Simulation summary

formula; symmetry; system; lab value; theory; remark; result
ordered CdSe0.125Te0.875; Fmm2; -; -; PBEsol+D3; -; calculated Eg 0.59 eV
CsHgN3O6; R3; -4.5% equibiaxial strain in (0001); -; DFT (PBEsol); doubtful: two programs disagree under PBEsol; electron effective mass m* 0.41 m_0
Ti6Al2O; P-3m1; under 6 GPa; -; MACE-MPA-0 (machine-learned potential); -; volume 14.6 Å3/atom
ordered Cd0.5Zn0.5S; P3m1; -; -; SevenNet-0 (machine-learned potential); -; volume 23.1 Å3/atom
C3Cl3BrN2S3; P21/m; -; -; rVV10; -; volume 20.9 Å3/atom
InMnGaF6; P312; -; -; DFT-LDA; -; volume 15.3 Å3/atom
Ta2PdS6; C2/m; +2% equibiaxial strain in (100); unstrained Ta2PdS6 (C2/m): volume 19.25 Å³/atom (diffraction); HSE06+D3(BJ); -; volume 18.7 Å3/atom
yttrium orthoaluminate (YAlO3); Pnma; +1% equibiaxial strain in (001); -; DFT (PBEsol); doubtful; electron effective mass m* 1.63 m_0
TiRu3CN3; P3m1; in the TiNb3CN3 lattice; -; vdW-DF3-opt1; -; density of electronic states g(E) within roughly 0.2 eV on either side of the Fermi level 0.824 states/eV per atom
Rb3NbSeTe3; R3m; -; -; DFT-LDA; -; calculated minimum direct band gap 1.099 eV
MnFe2Sn; P4/mmm; -; -; DFT-LDA; -; "density of electronic states g(E) within roughly 0.4 eV on either side of the Fermi level 1.084 states/eV per atom; spin polarisation of the electronic states near the Fermi level -0.41 %; highest spin magnetic moment among all atomic sites 2.819 μB"
ScZrTaO6; P42nm; under 15 GPa; -; SevenNet-0 (machine-learned potential); -; volume 11.7 Å3/atom
Pt3Ag5; R-3m; -; -; r2SCAN+rVV10; doubtful: it includes the strain energy of another functional's geometry; formation enthalpy -0.04 eV atom⁻¹
HfPtMn; I4mm; -; -; PBEsol+DMFT; -; "largest long-lived d-shell local moment in the paramagnetic state 3.237 μB; largest equal-time local magnetic moment of any d shell 3.456 μB"
CdSrPBr; R3m; -; -; rev-vdW-DF2; -; volume 28.4 Å3/atom
NaAgMnTe2; Cm; under 0.5 GPa; -; DFT (PBEsol); -; "direction-averaged hole mass mh (harmonic mean) 0.308 m_0; highest spin magnetic moment among all atomic sites 4.053 μB"
MnRu3Al2; P4/mmm; on the lattice of MnCo3Al2; -; DFT (PBEsol); -; "average distance from each atom to its closest neighbor 2.428 angstrom; Ru-site bond distance averaged over the first neighbor shell 2.567 angstrom"
CI4; C2/c; at 8 GPa; -; vdW-DF3-opt1; -; calculated minimum direct band gap 0.605 eV
NaAg2AlF6; Fm-3m; -; -; DFT (PBEsol); doubtful; direction-averaged hole mass mh (harmonic mean) 3.383 m_0
C2H5N7O4; P21/c; -; -; rVV10; -; wavenumber of the lowest-lying optical phonon at the Brillouin zone centre (negative if imaginary) 43.01 cm-1
Ta3W6Mo2; C2/m; -; -; DFT (PBEsol); without LO-TO splitting; top zone-centre optical mode 239 cm-1
copper cadmium tin selenide (Cu2CdSnSe4); I-4; in the Cu2ZnSnSe4 lattice; unstrained Cu2CdSnSe4 (I-42m): band gap 0.96 eV; HSE06 hybrid DFT; -; calculated Eg 0.84 eV
V4Pd; Fmmm; under 12 GPa; -; AM05; -; calculated Eg 0.00 eV
full-Heusler Co2FeAl; -; +2.4% (110) biaxial strain, out-of-plane dimension fixed; -; r2SCAN meta-GGA; -; mean in-plane stress σ∥ (positive = tensile) 10.39 GPa